Relaxed structures from a DFT study of Re on Pb's site in PbZrO3 (Pbam)

They can include metastable forms and reference structures, such as a clean host or a free molecule. Learned potentials proposed many of the starting structures, and made any amorphous part.

A periodic cell (O48Pb15ReZr16, charge -5), relaxed in r2SCAN with forces of up to 0.21 eV/Å left:
80
Lattice="-5.9157 0 8.2202 5.9157 0 8.2202 0 11.8259 0" pbc="T T T"
O -0.174 8.972 1.764
O -0.294 3.215 2.017
Zr -1.467 1.442 2.091
Zr -1.423 7.386 2.077
O 0.02 0.015 2.227
O -0.004 5.996 2.344
Pb -1.36 4.271 3.859
O 1.167 4.134 4.146
Pb 1.754 7.32 4.105
O -1.68 7.774 4.108
O 1.386 10.012 4.094
O -1.288 1.76 4.192
Pb -1.188 10.456 4.342
Pb 1.228 1.643 4.364
O -3.009 5.93 5.83
O 2.969 5.862 5.795
O 0.081 11.803 5.825
O 2.913 2.935 6.027
O 0.105 6.064 5.963
O -3.336 2.661 6.13
Zr -1.446 7.349 6.135
Zr -4.366 10.419 6.141
O -2.707 11.572 6.055
O 2.976 11.799 6.064
Zr -4.41 4.45 6.165
Zr 1.486 4.464 6.191
O -0.256 9.058 6.244
Zr 1.559 10.352 6.154
Zr -1.6 1.488 6.427
O 0.161 2.762 6.429
O -3.19 8.702 6.366
O 2.727 8.664 6.393
O -0.801 0.707 8.222
Pb 1.375 1.482 8.216
O 4.411 1.577 8.223
Re -3.26 2.899 8.222
Pb 4.592 4.126 8.219
Pb -1.238 4.417 8.227
O -4.81 4.596 8.221
O 1.879 4.618 8.222
O 4.159 7.088 8.222
O -1.714 7.247 8.222
Pb 1.815 7.402 8.221
Pb -4.183 7.629 8.22
Pb -1.247 10.215 8.222
Pb 4.863 10.327 8.208
O -4.605 10.416 8.221
O 1.261 10.471 8.221
Zr -1.603 1.488 10.015
O 0.161 2.759 10.021
O -3.193 8.7 10.079
O 2.723 8.66 10.054
Zr 1.483 4.466 10.249
O -0.256 9.058 10.2
O -3.345 2.657 10.313
Zr -4.412 4.45 10.278
Zr -1.447 7.35 10.309
Zr -4.371 10.418 10.299
Zr 1.56 10.352 10.287
O 2.908 2.931 10.425
O -2.707 11.569 10.386
O 2.978 11.798 10.386
O 0.106 6.065 10.485
O -3.007 5.927 10.615
O 2.969 5.862 10.645
O 0.081 11.802 10.615
Pb 1.234 1.645 12.063
Pb -1.193 10.459 12.094
O -1.294 1.75 12.253
O 1.169 4.134 12.298
Pb 1.757 7.325 12.331
O -1.68 7.775 12.335
O 1.386 10.015 12.349
Pb -1.351 4.278 12.587
O -0.013 5.987 14.098
O 0.013 0.004 14.233
Zr -1.466 1.443 14.347
O -0.288 3.209 14.425
Zr -1.426 7.385 14.364
O -0.169 8.965 14.68

A periodic cell (O48Pb15ReZr16, charge -4, atomic moments summing to 1 μB), relaxed in r2SCAN with forces of up to 0.24 eV/Å left:
80
Lattice="-5.9157 0 8.2202 5.9157 0 8.2202 0 11.8259 0" pbc="T T T"
O -0.177 8.96 1.941
O 0.265 2.661 2.047
O 0.023 5.867 2.05
Zr -1.398 7.317 2.07
O -0.07 11.719 2.467
O 1.653 4.076 4.047
Pb 1.812 7.332 3.978
O -1.411 1.753 4.128
O -1.618 7.694 4.098
O 1.329 9.971 4.109
Pb -1.17 10.361 4.057
Pb 1.169 1.568 4.154
Pb -1.844 4.29 4.257
O -2.958 5.945 5.767
O -0.084 11.734 5.836
O 2.866 5.981 5.899
O 2.921 11.822 5.94
O -2.988 0.004 6.043
O -0.081 5.797 6.034
Zr 1.474 4.428 6.111
Zr -1.406 7.35 6.149
Zr 1.547 10.374 6.127
Zr -1.548 1.416 6.167
Zr 4.425 1.435 6.231
O 0.251 2.709 6.192
Zr -4.403 10.394 6.174
O 3.123 3.05 6.314
O -2.605 3.211 6.321
O -3.137 8.721 6.301
Zr -4.44 4.362 6.442
O 2.809 8.783 6.424
O -0.131 8.932 6.437
O 4.581 0.805 8.216
O -1.126 1.289 8.217
Pb 1.266 1.738 8.216
Re -5.708 2.538 8.218
O 1.363 4.332 8.216
Pb 4.247 4.414 8.218
Pb -1.498 4.455 8.219
O -3.721 5.208 8.219
O -1.694 7.165 8.217
O 4.256 7.348 8.218
Pb -4.161 7.527 8.221
Pb 1.853 7.529 8.223
Pb 4.677 10.124 8.222
Pb -1.099 10.236 8.218
O -4.723 10.437 8.216
O 1.217 10.641 8.216
Zr -4.44 4.365 9.999
O 2.815 8.789 10.009
O -0.124 8.926 9.993
O 3.123 3.053 10.123
O -2.601 3.218 10.111
O -3.129 8.73 10.13
Zr 4.426 1.438 10.202
O 0.254 2.708 10.241
Zr -1.547 1.418 10.267
Zr 1.472 4.43 10.321
Zr -1.407 7.352 10.286
Zr -4.402 10.395 10.261
Zr 1.547 10.375 10.308
O -2.992 0.011 10.394
O -0.092 5.788 10.394
O 2.858 5.987 10.527
O 2.92 11.823 10.491
O -0.086 11.733 10.597
O -2.963 5.952 10.667
Pb -1.84 4.295 12.177
Pb 1.169 1.571 12.281
O -1.409 1.757 12.305
O -1.617 7.694 12.337
O 1.327 9.969 12.324
O 1.648 4.079 12.386
Pb -1.171 10.361 12.38
Pb 1.809 7.331 12.469
O -0.068 11.719 13.964
O 0.265 2.661 14.389
O 0.03 5.872 14.383
Zr -1.397 7.317 14.368
O -0.181 8.962 14.492

A periodic cell (O48Pb15ReZr16, charge +3, atomic moments summing to 1.9 μB), relaxed in r2SCAN with forces of up to 0.14 eV/Å left:
80
Lattice="-5.9157 0 8.2202 5.9157 0 8.2202 0 11.8259 0" pbc="T T T"
O -0.27 9.141 1.949
Zr -1.394 7.38 2.024
O 0.038 2.91 2.282
O 0.072 5.947 2.291
O 0.326 0.439 2.735
O -1.484 1.771 4.105
Re 0.478 1.887 4.104
O 1.675 3.401 4.107
Pb -1.776 4.591 4.103
Pb 1.715 7.397 4.109
O -1.657 7.736 4.109
O 1.346 9.976 4.108
Pb -1.154 10.165 4.109
O 0.332 0.444 5.485
O 2.967 5.791 5.665
O 0.028 2.919 5.921
O -2.9 5.854 5.853
O 0.077 5.954 5.917
Zr 4.368 1.486 6.14
Zr 1.576 10.409 6.113
O 3.181 11.649 6.114
Zr 1.48 4.42 6.174
Zr -1.39 7.378 6.192
Zr -4.383 10.337 6.181
O -2.832 11.7 6.159
Zr -1.596 1.454 6.255
O -0.276 9.144 6.268
O -3.189 8.659 6.371
O 2.707 8.712 6.389
O -2.887 2.972 6.491
O 3.085 3.017 6.551
Pb -4.657 1.416 8.035
O 4.816 1.146 8.242
O -1.093 1.168 8.192
Pb -1.769 4.372 8.196
Pb 4.152 4.37 8.217
O 1.693 4.762 8.176
O -1.786 7.058 8.239
O 4.142 7.066 8.195
Pb -4.183 7.46 8.202
Pb 1.736 7.474 8.237
Pb 4.628 10.3 8.153
O 1.142 10.693 8.165
O -4.207 4.776 8.258
Pb -1.278 10.31 8.294
O -4.776 10.678 8.264
Pb 1.269 1.418 8.395
O -2.805 3.041 9.897
O 3.05 2.99 9.942
O -3.199 8.714 10.047
O 2.751 8.684 10.04
O 0.159 2.841 10.081
O -0.191 8.987 10.062
Zr 4.316 1.455 10.177
Zr -1.55 1.48 10.291
Zr -4.434 4.421 10.259
Zr 1.411 4.459 10.277
Zr -1.45 7.398 10.302
Zr 1.525 10.33 10.262
Zr -4.34 10.403 10.322
O -2.759 11.669 10.296
O 3.049 11.73 10.282
O 0.128 0.076 10.546
O -0.069 5.874 10.501
O 3.003 5.868 10.58
O -2.963 5.799 10.786
Pb 1.152 1.486 12.295
O -1.305 1.743 12.328
O 1.607 4.1 12.329
Pb -1.527 4.548 12.305
O -1.665 7.795 12.327
O 1.382 10.029 12.329
Pb 1.807 7.456 12.354
Pb -1.156 10.371 12.368
O 0.152 0.099 14.11
O -0.034 5.912 14.156
Zr 1.407 4.453 14.371
Zr -1.452 7.393 14.353
O 0.12 2.874 14.619
O -0.223 9.024 14.556

A periodic cell (O48Pb15ReZr16, charge +1), relaxed in r2SCAN with forces of up to 0.26 eV/Å left:
80
Lattice="-5.9157 0 8.2202 5.9157 0 8.2202 0 11.8259 0" pbc="T T T"
O -0.037 8.779 1.69
Zr 1.476 4.365 2.096
Zr -1.405 7.334 2.052
O -0.246 11.524 2.152
O -0.126 5.692 2.278
O 0.217 2.571 2.452
O -1.544 1.395 4.056
Pb -1.759 4.528 4.093
Pb 1.781 7.454 4.084
O -1.652 7.708 4.089
O 1.304 9.998 4.08
Pb -1.155 10.475 4.138
O 1.514 3.761 4.222
Re 0.368 2.125 4.402
O 0.258 0.348 5.509
O 2.941 5.917 5.679
O -2.99 5.941 5.835
O 0.002 5.925 5.967
Zr 4.364 1.517 6.122
Zr -4.345 10.336 6.136
Zr 1.575 10.428 6.111
O 3.122 11.735 6.09
Zr -1.527 1.527 6.197
Zr 1.508 4.556 6.215
Zr -1.4 7.434 6.165
O -2.869 11.762 6.208
O 0.244 2.848 6.317
O -0.253 9.143 6.309
O -2.768 3.107 6.358
O 3.205 3.157 6.429
O -3.133 8.705 6.41
O 2.739 8.751 6.353
Pb -4.629 1.339 7.943
O 1.107 10.742 8.14
O -1.107 1.109 8.213
O 4.822 1.376 8.193
Pb -1.757 4.438 8.244
Pb 4.216 4.358 8.247
O 1.78 4.772 8.227
O -1.757 7.004 8.22
O 4.14 7.005 8.181
Pb -4.203 7.505 8.237
O -4.682 10.629 8.189
Pb 1.274 1.441 8.301
O -4.259 4.632 8.27
Pb 1.779 7.508 8.283
Pb 4.73 10.272 8.342
Pb -1.288 10.359 8.253
O 2.903 8.845 9.93
O -2.749 3.093 10.004
O -3.129 8.704 10.018
O -0.07 8.863 9.984
O 0.242 2.738 10.08
O 3.204 3.136 10.083
O 2.787 0.105 10.161
Zr 4.344 1.396 10.182
Zr 1.49 10.348 10.248
Zr -1.571 1.445 10.273
Zr 1.418 4.44 10.28
Zr -1.426 7.398 10.268
Zr -4.387 10.382 10.281
O -2.944 11.777 10.304
O -0.165 5.76 10.447
O 2.83 6.01 10.576
O -0.074 11.729 10.603
O -3.06 5.824 10.721
Pb 1.158 1.556 12.291
O -1.287 1.765 12.305
O 1.564 4.116 12.318
Pb -1.583 4.525 12.343
O -1.666 7.757 12.301
O 1.415 10.036 12.296
Pb 1.811 7.366 12.38
Pb -1.149 10.435 12.427
O 0.099 0.049 14.103
O -0.083 5.857 14.149
Zr 1.422 4.464 14.387
Zr -1.433 7.414 14.365
O 0.244 2.79 14.468
O -0.143 8.966 14.542

A periodic cell (O48Pb15ReZr16, charge +1, atomic moments summing to 1.8 μB), relaxed in r2SCAN with forces of up to 0.14 eV/Å left:
80
Lattice="-5.9157 0 8.2202 5.9157 0 8.2202 0 11.8259 0" pbc="T T T"
O -0.036 8.787 1.686
Zr -1.407 7.355 2.044
Zr 1.452 4.366 2.087
O -0.236 11.522 2.148
O -0.107 5.722 2.248
O 0.236 2.582 2.387
O -1.543 1.357 4.055
Pb -1.839 4.58 4.055
Pb 1.773 7.431 4.095
O -1.637 7.702 4.091
O 1.308 10.001 4.082
Pb -1.165 10.5 4.124
O 1.535 3.79 4.207
Re 0.374 2.131 4.401
O 0.307 0.409 5.49
O 2.952 5.901 5.687
O -2.952 5.897 5.791
O 0.042 5.964 6.008
Zr 4.368 1.514 6.123
Zr -4.344 10.344 6.14
Zr 1.579 10.426 6.106
O 3.142 11.716 6.088
Zr -1.556 1.536 6.214
Zr 1.495 4.529 6.224
Zr -1.391 7.442 6.163
O -2.826 11.728 6.194
O -0.257 9.152 6.318
O 0.241 2.847 6.393
O -2.8 3.074 6.385
O 3.187 3.137 6.445
O -3.166 8.669 6.373
O 2.726 8.746 6.354
Pb -4.657 1.359 8.006
O 1.109 10.736 8.135
O -1.116 1.102 8.207
O 4.82 1.321 8.189
Pb -1.76 4.447 8.24
O 1.802 4.806 8.241
O -1.773 7.007 8.216
O 4.12 6.998 8.185
Pb -4.213 7.499 8.249
Pb 1.752 7.519 8.243
O -4.683 10.642 8.185
Pb 1.282 1.455 8.273
Pb 4.206 4.372 8.253
O -4.24 4.649 8.262
Pb 4.73 10.3 8.332
Pb -1.282 10.358 8.263
O -2.734 3.109 10.016
O -3.129 8.707 10.018
O 2.876 8.805 9.952
O -0.085 8.872 9.984
O 0.242 2.74 10.071
O 3.19 3.111 10.06
O 2.816 0.071 10.168
Zr 4.356 1.401 10.196
Zr 1.494 10.351 10.242
Zr -1.57 1.448 10.271
Zr 1.403 4.434 10.275
Zr -1.43 7.398 10.271
Zr -4.384 10.379 10.287
O -2.956 11.794 10.303
O -0.15 5.769 10.433
O -0.071 11.732 10.6
O -3.054 5.828 10.723
O 2.892 5.935 10.657
Pb 1.161 1.547 12.28
O -1.291 1.768 12.303
O 1.596 4.086 12.321
Pb -1.653 4.503 12.314
O -1.663 7.75 12.306
O 1.414 10.039 12.294
Pb 1.805 7.421 12.4
Pb -1.144 10.422 12.431
O 0.108 0.049 14.082
O -0.048 5.888 14.169
Zr 1.405 4.456 14.388
Zr -1.43 7.407 14.367
O 0.225 2.797 14.49
O -0.159 8.98 14.537

A periodic cell (O48Pb15ReZr16, charge -1, atomic moments summing to 1.9 μB), relaxed in r2SCAN:
80
Lattice="-5.9157 0 8.2202 5.9157 0 8.2202 0 11.8259 0" pbc="T T T"
O -0.019 8.863 1.697
O 0.094 2.878 1.824
Zr 1.419 4.383 2.05
Zr -1.388 7.404 2.041
Zr -1.375 1.518 2.06
O -0.323 11.589 2.147
O -0.024 5.892 2.243
Re 2.499 0.168 4.11
O -1.765 1.605 4.11
O 1.653 4.275 4.111
Pb -1.777 4.534 4.107
Pb 1.784 7.193 4.108
O -1.601 7.823 4.11
O 1.196 10.285 4.11
Pb -1.308 10.477 4.109
O -2.974 5.958 5.732
O 2.899 6.007 5.831
O -0.021 5.896 5.979
O -3.216 0.243 6.131
O -0.322 11.589 6.073
O 2.673 0.282 6.166
Zr -1.374 1.519 6.161
Zr 1.416 4.386 6.175
Zr -1.387 7.406 6.179
Zr -4.404 10.343 6.164
Zr 1.51 10.358 6.185
O 0.093 2.88 6.394
O -2.812 3.094 6.444
O 3.186 3.216 6.387
O 2.901 8.881 6.4
O -3.002 8.866 6.454
O -0.019 8.866 6.523
Pb -4.15 1.399 8.098
O -1.595 1.225 8.234
O 4.314 1.23 8.207
Pb -1.736 4.394 8.213
Pb 4.182 4.394 8.231
O -4.171 4.807 8.203
O 1.748 4.806 8.237
O -1.746 7.029 8.22
O 4.168 7.028 8.219
Pb 1.771 7.463 8.163
Pb -1.177 10.39 8.158
O -4.671 10.755 8.202
O 1.246 10.755 8.238
Pb 1.762 1.392 8.345
Pb -4.141 7.46 8.283
Pb 4.74 10.386 8.28
O 3.105 3.096 10.001
O -2.738 3.205 10.042
O -3.015 8.88 10.044
O -0.008 8.876 10.01
O 2.914 8.867 9.985
O 0.145 2.821 10.163
O 2.697 0.244 10.311
O -3.238 0.277 10.275
Zr -1.429 1.518 10.257
Zr 1.419 4.428 10.286
Zr -1.387 7.382 10.279
Zr 1.511 10.342 10.279
Zr -4.407 10.357 10.254
O -0.02 5.87 10.457
O -0.206 11.701 10.542
O -3.019 6.008 10.603
O 2.941 5.959 10.71
Pb 1.701 1.404 12.333
O -1.94 1.622 12.331
O 1.725 4.031 12.331
Pb -1.877 4.424 12.345
Pb 1.845 7.376 12.332
O -1.627 7.657 12.33
O 1.687 10.223 12.331
Pb -1.158 10.258 12.33
O -0.208 11.7 14.12
O -0.025 5.867 14.199
Zr -1.428 1.517 14.405
Zr 1.42 4.429 14.376
Zr -1.387 7.383 14.382
O 0.147 2.819 14.497
O -0.009 8.876 14.653

A periodic cell (O48Pb15ReZr16, charge -3), relaxed in r2SCAN with forces of up to 0.38 eV/Å left:
80
Lattice="-5.9157 0 8.2202 5.9157 0 8.2202 0 11.8259 0" pbc="T T T"
O -0.065 8.853 1.769
O 0.358 2.604 1.924
Zr -1.467 1.548 2.07
Zr 1.422 4.418 2.127
Zr -1.409 7.4 2.06
O -0.229 11.549 2.131
O -0.051 5.862 2.217
O -1.402 1.176 4.105
Re 0.225 2.625 4.107
O 1.91 3.937 4.107
Pb -1.522 4.503 4.118
Pb 1.873 7.434 4.083
O -1.741 7.709 4.106
O 1.262 10.119 4.107
Pb -1.185 10.563 4.102
O 2.893 5.933 5.772
O -0.072 5.849 6.011
O 2.918 0.038 6.101
Zr -1.469 1.543 6.14
Zr 1.418 4.423 6.085
O -3.245 6.184 6.053
Zr 1.548 10.371 6.147
O -0.247 11.538 6.085
O -3.086 0.135 6.186
Zr 4.348 1.466 6.156
Zr -1.414 7.407 6.151
Zr -4.368 10.376 6.169
O 0.364 2.599 6.292
O 2.831 8.772 6.313
O -2.775 3.132 6.401
O 3.231 3.155 6.419
O -0.054 8.841 6.448
O -2.957 8.929 6.484
Pb -1.224 10.424 7.973
Pb -4.595 1.455 8.119
Pb 4.157 4.43 8.141
Pb -4.171 7.397 8.087
O -1.161 1.217 8.244
O 4.764 1.225 8.183
O 1.727 4.71 8.16
O 4.149 7.04 8.21
O -1.769 7.05 8.222
O -4.705 10.685 8.21
O 1.203 10.676 8.221
Pb 1.305 1.45 8.308
Pb -1.758 4.421 8.296
O -4.201 4.713 8.269
Pb 1.759 7.385 8.323
Pb 4.693 10.44 8.475
O -2.711 3.135 9.992
O 3.126 3.113 10.038
O 2.933 8.895 9.952
O 0.225 2.774 10.072
O -3.103 8.758 10.147
O -0.046 8.888 10.126
O 2.874 0.096 10.222
Zr -1.423 7.404 10.244
Zr -1.56 1.478 10.278
Zr 1.425 4.442 10.266
O -0.145 5.791 10.302
Zr -4.364 10.377 10.284
Zr 1.559 10.377 10.257
O -2.961 0.01 10.355
O 2.701 6.152 10.383
O -3.01 5.925 10.661
O -0.031 11.795 10.678
O -1.287 1.861 12.327
O 1.409 4.239 12.327
Pb 1.778 7.35 12.31
O -1.604 7.668 12.328
O 1.415 10.024 12.323
Pb -1.092 10.342 12.276
Pb 1.122 1.524 12.359
Pb -1.646 4.491 12.355
O -0.053 11.778 13.962
Zr 1.425 4.452 14.388
O -0.178 5.758 14.352
Zr -1.425 7.415 14.401
O 0.26 2.745 14.55
O 0.001 8.841 14.553

A periodic cell (O48Pb15ReZr16, charge +5), relaxed in r2SCAN with forces of up to 0.24 eV/Å left:
80
Lattice="-5.9157 0 8.2202 5.9157 0 8.2202 0 11.8259 0" pbc="T T T"
Zr -1.408 7.386 2.023
O -0.235 9.09 2.01
O -0.066 5.85 2.455
O 0.256 0.404 2.71
O 0.334 2.985 2.807
O 2.306 1.535 4.146
Re 0.592 1.597 4.114
O -1.513 1.667 4.104
Pb -1.444 4.614 4.107
Pb 1.664 7.428 4.107
O -1.736 7.778 4.105
Pb -1.184 10.081 4.104
O 1.406 10.059 4.103
O 0.306 2.967 5.447
O 0.24 0.386 5.505
O -0.069 5.85 5.753
O -3.057 6.02 5.823
O 2.812 5.999 5.79
Zr 4.311 1.502 6.103
Zr -4.388 4.463 6.13
Zr 1.582 10.356 6.149
Zr -1.724 1.474 6.197
Zr -1.411 7.385 6.187
O -0.238 9.091 6.201
Zr -4.445 10.343 6.181
O 3.155 11.671 6.24
O -2.919 11.767 6.232
O -2.932 3.028 6.325
O 3.125 3.191 6.338
Zr 1.543 4.54 6.285
O -3.152 8.777 6.404
O 2.763 8.777 6.474
Pb -4.737 1.386 7.939
Pb 4.617 4.38 7.895
O -1.158 1.37 8.145
Pb -4.143 7.504 8.145
Pb 4.558 10.323 8.14
O -4.534 4.743 8.233
O 1.384 4.753 8.197
O -1.738 7.117 8.209
O 4.176 7.118 8.221
O 1.081 10.672 8.161
O 4.758 1.374 8.285
Pb 1.773 7.504 8.285
Pb -1.353 10.323 8.283
O -4.836 10.678 8.267
Pb 1.183 1.382 8.484
Pb -1.296 4.381 8.538
O 0.024 3.005 9.981
O -3.15 8.78 9.952
O 2.764 8.773 10.033
O 2.988 3.026 10.101
O -2.786 3.19 10.101
Zr -4.367 4.543 10.147
Zr 4.19 1.468 10.234
O -0.257 9.077 10.151
Zr 1.47 10.34 10.249
O -2.763 11.678 10.202
O 3.001 11.761 10.192
Zr -1.596 1.5 10.317
Zr 1.53 4.462 10.3
Zr -1.474 7.399 10.287
Zr -4.331 10.357 10.278
O 0.177 0.256 10.38
O -0.2 5.812 10.352
O -3.101 6.003 10.639
O 2.862 6.017 10.61
Pb 1.199 1.399 12.327
O -1.078 1.818 12.322
O 1.213 4.213 12.324
Pb -1.22 4.397 12.325
Pb 1.812 7.398 12.323
O -1.714 7.83 12.325
Pb -1.233 10.211 12.325
O 1.296 10.262 12.325
O 0.171 0.257 14.267
O -0.2 5.814 14.297
Zr -1.475 7.398 14.363
O -0.258 9.077 14.497
O 0.016 3.007 14.661

A periodic cell (O48Pb15ReZr16, charge -2, atomic moments summing to 0.9 μB), relaxed in r2SCAN with forces of up to 0.37 eV/Å left:
80
Lattice="-5.9157 0 8.2202 5.9157 0 8.2202 0 11.8259 0" pbc="T T T"
O -0.05 8.834 1.769
O 0.342 2.619 1.908
Zr 1.441 4.417 2.078
Zr -1.409 7.399 2.06
O -0.233 11.547 2.153
O -0.108 5.792 2.287
O -1.442 1.307 4.099
Re 0.224 2.611 4.108
O 1.783 3.972 4.112
Pb -1.576 4.578 4.119
Pb 1.852 7.424 4.086
O -1.733 7.708 4.106
O 1.256 10.088 4.106
Pb -1.183 10.535 4.102
O 2.869 5.942 5.782
O -0.125 5.779 5.935
O -3.237 6.174 6.031
O 2.921 0.038 6.078
Zr 4.349 1.468 6.142
Zr 1.444 4.426 6.143
Zr 1.555 10.371 6.143
O -0.247 11.542 6.057
O -3.081 0.137 6.195
Zr -1.46 1.526 6.168
Zr -1.412 7.407 6.154
Zr -4.367 10.379 6.165
O 0.354 2.621 6.31
O 2.847 8.782 6.34
O -2.734 3.155 6.358
O 3.236 3.168 6.407
O -0.041 8.825 6.445
O -2.954 8.921 6.49
Pb -1.217 10.415 7.989
Pb -4.592 1.444 8.113
Pb -4.157 7.435 8.081
O 4.761 1.202 8.17
Pb 4.194 4.435 8.16
O 1.732 4.718 8.177
O -1.748 7.027 8.218
O 4.167 7.019 8.214
O -4.707 10.688 8.214
O 1.199 10.681 8.216
O -1.163 1.199 8.253
Pb 1.308 1.436 8.311
Pb -1.726 4.426 8.283
O -4.203 4.713 8.257
Pb 1.772 7.425 8.341
Pb 4.702 10.418 8.449
O 2.944 8.897 9.945
O -2.707 3.147 10.009
O 0.243 2.761 10.069
O 3.171 3.14 10.079
O -3.086 8.768 10.119
O -0.029 8.87 10.116
O 2.867 0.104 10.213
Zr -1.422 7.405 10.248
Zr -1.559 1.48 10.288
Zr 4.45 1.522 10.25
Zr 1.428 4.442 10.275
O -0.165 5.767 10.334
Zr -4.358 10.376 10.288
Zr 1.554 10.378 10.259
O -2.961 0.012 10.373
O 2.7 6.153 10.407
O -3.039 5.933 10.649
O -0.037 11.783 10.678
O -1.276 1.867 12.326
O 1.42 4.221 12.328
Pb 1.76 7.371 12.317
O -1.617 7.653 12.328
O 1.43 10.026 12.323
Pb -1.105 10.357 12.286
Pb 1.143 1.532 12.356
Pb -1.645 4.516 12.355
O -0.054 11.769 13.964
O -0.193 5.74 14.317
Zr 1.426 4.451 14.383
Zr -1.424 7.418 14.4
O 0.271 2.736 14.556
O 0.01 8.834 14.56

A periodic cell (O48Pb15ReZr16, atomic moments summing to 2.8 μB), relaxed in r2SCAN with forces of up to 0.14 eV/Å left:
80
Lattice="-5.9157 0 8.2202 5.9157 0 8.2202 0 11.8259 0" pbc="T T T"
O -0.019 8.79 1.711
Zr -1.409 7.373 2.046
O 0.302 2.654 2.059
O -0.276 11.515 2.133
O -0.144 5.716 2.273
O -1.317 1.358 4.1
Re 0.363 2.523 4.096
O 1.766 3.961 4.1
Pb -1.615 4.586 4.099
Pb 1.83 7.453 4.136
O -1.68 7.668 4.101
O 1.24 10.066 4.1
Pb -1.156 10.478 4.108
O 2.858 5.962 5.783
O -0.125 5.73 5.91
O -3.152 6.074 5.946
O 2.944 0.02 6.048
Zr 4.35 1.483 6.129
O 0.291 2.665 6.13
Zr -4.402 10.344 6.147
Zr 1.552 10.39 6.149
O -0.261 11.527 6.074
O -3.125 0.143 6.189
Zr -1.556 1.423 6.23
Zr 1.52 4.477 6.19
Zr -1.408 7.364 6.161
O -2.704 3.131 6.297
O 3.225 3.165 6.425
O 2.83 8.772 6.35
O -0.034 8.801 6.486
O -2.973 8.882 6.48
Pb -1.194 10.295 8.039
Pb -4.633 1.42 8.106
O -1.164 1.278 8.237
O 4.749 1.256 8.188
Pb -1.679 4.404 8.197
Pb 4.236 4.401 8.223
O -4.18 4.657 8.228
O 1.718 4.675 8.197
O -1.739 6.981 8.219
O 4.173 6.998 8.204
Pb -4.149 7.505 8.156
O -4.706 10.695 8.201
O 1.22 10.696 8.221
Pb 1.291 1.424 8.31
Pb 1.762 7.499 8.288
Pb 4.721 10.295 8.375
O 2.954 8.898 9.95
O -2.653 3.2 10.037
O -3.066 8.791 10.035
O -0.001 8.826 10.009
O 0.295 2.7 10.109
O 3.223 3.142 10.116
O 2.764 0.167 10.245
Zr 4.359 1.416 10.191
Zr -4.403 4.484 10.233
Zr -1.572 1.473 10.292
Zr 1.428 4.439 10.28
Zr -1.418 7.396 10.258
Zr 1.505 10.341 10.278
Zr -4.369 10.386 10.275
O -3.003 0.044 10.353
O -0.189 5.725 10.39
O 2.743 6.093 10.466
O -3.074 5.977 10.644
O -0.095 11.737 10.654
Pb 1.152 1.552 12.302
O -1.283 1.864 12.321
O 1.452 4.154 12.32
Pb -1.618 4.464 12.279
Pb 1.786 7.344 12.331
O -1.627 7.696 12.32
O 1.394 9.994 12.323
Pb -1.186 10.422 12.351
O -0.077 11.748 13.996
O -0.157 5.754 14.26
Zr 1.427 4.435 14.361
Zr -1.409 7.387 14.388
O 0.267 2.721 14.553
O -0.023 8.85 14.619

A periodic cell (O48Pb15ReZr16, charge +4, atomic moments summing to 0.9 μB), relaxed in r2SCAN with forces of up to 0.13 eV/Å left:
80
Lattice="-5.9157 0 8.2202 5.9157 0 8.2202 0 11.8259 0" pbc="T T T"
Zr -1.411 7.392 2.037
O -0.228 9.082 2.011
O -0.068 5.856 2.453
O 0.213 0.357 2.626
O 0.29 2.982 2.739
O -1.5 1.641 4.105
Re 0.605 1.594 4.113
Pb -1.4 4.548 4.104
Pb 1.66 7.442 4.107
O -1.751 7.78 4.105
Pb -1.173 10.15 4.106
O 1.429 10.056 4.104
O 2.31 1.499 4.155
O 0.269 2.971 5.502
O 0.198 0.338 5.587
O -0.07 5.856 5.754
O -3.073 6.035 5.841
O 2.805 5.997 5.794
Zr 4.306 1.502 6.091
Zr -4.365 4.453 6.135
Zr 1.548 10.396 6.145
Zr -1.667 1.46 6.207
Zr -1.414 7.39 6.172
O -0.231 9.082 6.201
Zr -4.439 10.35 6.178
O -2.91 11.77 6.232
O -2.899 3.034 6.304
O 3.126 3.192 6.333
Zr 1.525 4.524 6.282
O 3.17 11.658 6.257
O -3.15 8.787 6.419
O 2.754 8.792 6.476
Pb -4.737 1.384 7.936
Pb 4.623 4.379 7.877
Pb 4.537 10.316 8.122
O -1.167 1.376 8.178
O 4.746 1.381 8.25
O -4.545 4.725 8.232
O 1.372 4.736 8.199
O -1.735 7.128 8.208
O 4.18 7.13 8.222
Pb -4.143 7.518 8.158
O 1.078 10.67 8.176
Pb 1.772 7.518 8.273
Pb -1.373 10.316 8.302
O -4.84 10.676 8.253
Pb 1.185 1.379 8.486
Pb -1.289 4.383 8.556
O -3.158 8.797 9.95
O 0.03 3.01 9.995
O 2.765 8.783 10.017
O 3.024 3.035 10.124
O -2.784 3.191 10.108
Zr -4.386 4.526 10.15
Zr 4.25 1.456 10.224
O -0.261 9.077 10.163
O -2.749 11.668 10.189
O 3.011 11.765 10.194
Zr -1.598 1.502 10.326
Zr 1.555 4.451 10.295
Zr -1.489 7.399 10.283
Zr 1.478 10.348 10.253
Zr -4.364 10.399 10.283
O 0.181 0.259 10.396
O -0.206 5.812 10.36
O -3.109 6.001 10.634
O 2.846 6.032 10.593
Pb 1.218 1.404 12.327
O -1.07 1.83 12.321
O 1.223 4.225 12.324
Pb -1.199 4.412 12.327
Pb 1.807 7.385 12.323
O -1.727 7.829 12.325
Pb -1.236 10.203 12.324
O 1.301 10.257 12.325
O 0.174 0.26 14.25
O -0.204 5.815 14.288
Zr -1.49 7.398 14.367
O -0.262 9.077 14.486
O 0.02 3.012 14.646
